DFT results

When Si (P6122, #178) (gap: HSE06, wavelength: 589, thickness: 500) is calculated with r2SCAN with independent particles and HSE06's gap, the independent-particle electronic dielectric constant is 10.04. Experiment gives Si (Fd-3m) an electronic permittivity of 11.83 (at 3542 nm, at 0.35 eV, below the gap).

We ran DFT (PBEsol) on K2CN2 (C2/m, #12) and found that its ρ is 2.23 g/cm^3.

When CuCoMnF6 (C2/c) is calculated with r2SCAN+U, the net spin moment is 0.8 Bohr magnetons per atom.

We ran r2SCAN meta-GGA on LiZn2InSe4 (P-42m, #111) and found that its volume is 24 Å³/atom.

When LiFeO2 (I-42d) (transition: Néel) is calculated with r2SCAN+U fit to orders, Monte Carlo, the T_N from exchange constants fitted to spin-configuration energies is 690 K. Measurements on LiFeO2 (tetragonal, I41/amd) find a Néel temperature of 315 K (approximate).

We ran DFT (PBEsol) on YFeNi4 (Cmmm) and found that its largest local moment is 2.52 μ_B, its magnetization is 0.57 T, its absolute spin polarisation at the Fermi level is 41 % and its energy gain of the FM state over the most stable alternative spin configuration is 99 meV per magnetic atom. As measured, YFeNi4 (alloy, P6/mmm) has a saturation moment per atom of 0.6667 μB (4 K, magnetometry up to 21 kOe).

We ran r2SCAN meta-GGA on ordered Mg0.5Cd0.5CO3 (P-31c, #163) and found that its calculated Eg is 3.9 eV.

When KLaBiScO6 (F-43m, #216) is calculated with HSE06 hybrid DFT, the calculated lowest direct bandgap is 3.94 eV.

We ran r2SCAN meta-GGA on CaU2N4 (R-3m, #166) and found that its volume is 16 Å³/atom.

When Ba3CuNiO5 (Pmmn, #59) is calculated with HSE06 hybrid DFT, the Eg^HSE06 is 2.71 eV.

We ran r2SCAN meta-GGA on AlBP2O8 (C2, #5) and found that its calculated lowest direct bandgap is 6.88 eV.

When GaAlGe2Te2 (P21/m) is calculated with r2SCAN meta-GGA, the volume is 29 Å³/atom.

We ran r2SCAN meta-GGA on Sr2(SeO3)(SeO4) (P21) and found that its volume is 15 Å³/atom.

When LiLuF4 (I41/a, #88) is calculated with HSE06 hybrid DFT, the calculated Eg is 10.0 eV. As measured, it has a band gap of 11.0 eV (scheelite).

We ran r2SCAN meta-GGA on Ag3AsI6 (R3, #146) and found that its volume is 39 Å³/atom.

We ran r2SCAN meta-GGA on Hf4NiSi4 (C2/m, #12) and found that its ρ is 10.14 g/cm^3, its energy above the convex hull of competing phases is 2 meV atom⁻¹, its E_coh per atom is 6.30 eV atom⁻¹ and its Fermi-level density of states is 0.33 per eV per atom.